Simulation summary

Q: What does AFQMC on cohesion (with the RPA's size correction) give for ScAsO3 (No. 160)?
A: The cohesive energy by AFQMC is 5.608 eV per atom and the share of the cohesive energy that comes from correlation is 40 %.

Task: estimate the r2SCAN result for orthorhombic lanthanum titanium trioxide (No. 62).
Answer: volume 12.4 Å³ per atom
As measured, LaTiO3 (Pnma) has a volume of 12.52 Å³/atom (diffraction).